Computed values

Al₄Cu₃Mn (No. 123), (110) surface, 4.1 Å thick film by HISS (remark: doubtful: it includes the strain energy of another functional's geometry) → surface energy 1.00 J/m²
In₈ZnAg₃, (111) thin film, thickness ≈ 11 Å, Sn substituted for the outermost In by DFT-PBEsol → calculated band gap 0.00 eV
Al₂CuPtRu₂ (No. 65) by DFT (r2SCAN) → lattice constant a 4.187 Å, lattice constant b 12.65 Å, lattice constant c 3.006 Å, density 10.74 g/cm³, mean distance to the nearest neighbour 2.570 Å, shortest distance between two atoms 2.566 Å
CoUAs₂ (No. 129) by DFT-PBEsol → lattice constant a 3.913 Å, lattice constant c 8.809 Å, density 11.00 g/cm³, mean distance to the nearest neighbour 2.605 Å, shortest distance between two atoms 2.380 Å [observed: a = 3.962, c = 9.149 Å (diffraction)]
SiBiTe₃ (No. 148) by DFT (LDA) → hole mass (harmonic mean over directions) 0.672 m_e
CuGeO₃ (No. 14), (010) surface, 10.1 Å thick film by r2SCAN+D3(BJ) → largest spin moment on one atom 0.689 μB
Heusler SnPd₂Hf by PET-OMat-S (machine-learned potential) → volume 18.0 Å³ per atom
AlNi₇ (No. 139) by r2SCAN+rVV10 (remark: doubtful: it includes the strain energy of another functional's geometry) → energy of formation -0.19 eV per atom
TiSbSe (No. 71) by WC → calculated band gap 0.00 eV
ZnCu₂AuY₄ (No. 166) by PET-OMAD-S (machine-learned potential) → shear modulus (Hill average) 32.27 GPa, Young's modulus (Hill average) 84.60 GPa, elastic constant C11 120.5 GPa, elastic constant C12 53.66 GPa, elastic constant C13 50.42 GPa, elastic constant C33 120.9 GPa
BaCaCdSb2 (Cmc21) by hybrid DFT (HSE06) → energy of formation -1.02 eV per atom
Ga₇PSb₆ (No. 1), neutral missing Ga atom (V_Ga) (site 1 of 7), 28-site supercell, all Δμ = 0 relative to the elemental phases by DFT (r2SCAN) → defect formation energy 2.70 eV
Sc₅YS₆ (No. 12), (010) surface, 5.5 Å thick film by DFT-PBEsol → calculated band gap 0.00 eV
CdCeCsSe₃ (No. 63), Rb incorporated on the Cs sublattice (Rb_Cs), site fraction 1/6 by HSE12s → net spin moment of the cell 6 μB, largest spin moment on one atom 0.994 μB
GaCr₄W (No. 216), Sb incorporated on the Cr sublattice (Sb_Cr), site fraction 1/16 by DFT (r2SCAN) → substitution energy 1.80 eV
PtMo₂C (No. 164), (101̄0) surface, 10.0 Å thick film by DFT (LDA) (remark: doubtful: it includes the strain energy of another functional's geometry) → surface energy 2.43 J/m²